Crystal	Space group	Theory	Remark	Result	expt.
GaNi2Sc6	#71	DFT-r2SCAN	-	Bader partial charge averaged over Sc sites 1.13 e; Bader partial charge averaged over Ni sites -2.17 e; Bader partial charge averaged over Ga sites -2.42 e	-
CuAgRbCl5	#15	r2SCAN+U+rVV10	-	electric field gradient V_zz at Rb 2.15 ×10²¹ V/m²; asymmetry parameter η of the Rb EFG tensor 0.71; absolute value of the nuclear quadrupole coupling constant of rubidium 6.93 MHz; maximum rubidium nuclear quadrupole resonance (NQR) frequency 3.75 MHz; electric field gradient V_zz at Ag -6.98 ×10²¹ V/m²; asymmetry parameter η of the Ag EFG tensor 0.20	-
NiK3Cl6	#128	r2SCAN+U+rVV10	-	on-site magnetic moment m_Ni 1.14 μ_B	-
CuErBaTe2Se	#63	r2SCAN+rVV10 shifted to the HSE06 gap	4f levels left out	calculated onset–gap separation (E_onset − E_gap) 0.63 eV; E_onset (direct absorption, α = 10/μm) 3.04 eV; absorption coefficient at 589 nm from direct transitions 2.0 per μm; theoretical maximum power conversion efficiency of a 0.5 μm thick solar cell from direct absorption 15.0 %	-
Zr3NiIr2Zn2Al	Amm2	DFT-r2SCAN	-	bulk resistivity times mean free path along the axis where the product is largest 24.1 ×10⁻¹⁶ Ω m²	-
Ga2PtPdSr	#129	DFT-r2SCAN	-	electric field gradient V_zz at Sr 1.52 ×10²¹ V/m²; asymmetry parameter η of the Sr EFG tensor 0.00; absolute value of the nuclear quadrupole coupling constant of strontium 11.2 MHz; maximum strontium nuclear quadrupole resonance (NQR) frequency 1.86 MHz; electric field gradient V_zz at Pd 8.80 ×10²¹ V/m²; asymmetry parameter η of the Pd EFG tensor 0.00	-
CrRbCs2OF5	#42	r2SCAN+U	-	magnetic polarization J 0.12 T	-
K4(CO3)2·3H2O	#15	r2SCAN+rVV10	-	hole effective mass at 15° from the normal to the ab plane 8.4 m₀; b-axis hole effective mass 12 m₀; hole effective mass m_h* at 15° from [100] 24 m₀	-
corundum-type Mg4Ta2O9	P-3c1	DFT-r2SCAN	-	Bader partial charge averaged over Mg sites 1.76 e; Bader partial charge averaged over Ta sites 2.98 e; Bader partial charge averaged over O sites -1.45 e	-
Cd2TmSbO6	#146	r2SCAN shifted to the HSE06 gap	-	ordinary refractive index at 589 nm 2.02; refractive index n_c at 589 nm 1.98	-
lithium metaniobate	#12	DFT-r2SCAN	-	electric field gradient V_zz at Li -0.095 ×10²¹ V/m²; asymmetry parameter η of the Li EFG tensor 0.97; absolute value of the nuclear quadrupole coupling constant of lithium 0.092 MHz; maximum lithium nuclear quadrupole resonance (NQR) frequency 0.053 MHz; electric field gradient V_zz at Nb -3.95 ×10²¹ V/m²; asymmetry parameter η of the Nb EFG tensor 0.07	LiNbO3 (R3c): quadrupole coupling = 0.0552 MHz (for Li, for ⁷Li)
ordered ZrSn0.5Si0.5Te	#115	DFT-r2SCAN	-	electric field gradient V_zz at Si -4.53 ×10²¹ V/m²; asymmetry parameter η of the Si EFG tensor 0.00; electric field gradient V_zz at Te -2.27 ×10²¹ V/m²; asymmetry parameter η of the Te EFG tensor 0.07	-
BiSn3Pd4Sr2	#115	DFT-r2SCAN	-	perceptual lightness L* 81; a* (CIELAB colour) 1; CIELAB b* 23; chroma C* 23	-
Hg2K3Cl7	#139	r2SCAN + spin-orbit coupling	-	r²SCAN energy gap with spin-orbit interaction 0.98 eV	-
BiPdMg3	#11	DFT-r2SCAN	-	density of states at the Fermi level with spin-orbit coupling 0.29 per eV per atom	-
CoLiRb2Br6	#164	r2SCAN+U+rVV10	-	magnetic moment per atom 0.0 μ_B/atom	-
Pt6NiCo5	#71	DFT-r2SCAN	-	electronic density of states at the Fermi level N(E_F) 0.74 per eV per atom	-
Au2Zn2Sb	I4/mmm	DFT-r2SCAN	-	incompressibility 99 GPa	-
AuPdZr	#107	DFT-r2SCAN	-	bulk resistivity times mean free path along the axis where the product is largest 17.2 ×10⁻¹⁶ Ω m²	-
Mo2Sc3Ge4	#62	DFT-r2SCAN	-	Sc 3d contribution to N(E_F) in states per eV per Sc atom 0.76; Mo 4d contribution to N(E_F) in states per eV per Mo atom 1.06; Ge 4s contribution to N(E_F) in states per eV per Ge atom 0.010; Ge 4p contribution to N(E_F) in states per eV per Ge atom 0.17	-
ordered LaZr0.5Ti0.5Ir	#72	DFT-r2SCAN	-	average interband ε₂ between 800 and 2500 nm 29	-
Zn10Ni2Ca	#69	DFT-r2SCAN	-	imaginary part of the interband dielectric function at 3 eV 12; imaginary part of the interband dielectric function at 5 eV 5.9	-
C11H15ClN2O3S	P-1	DFT-HSE06	-	calculated bandgap energy 4.5 eV	-
V2Tl3Cl7	#65	DFT-HSE06	-	calculated bandgap energy 2.9 eV	-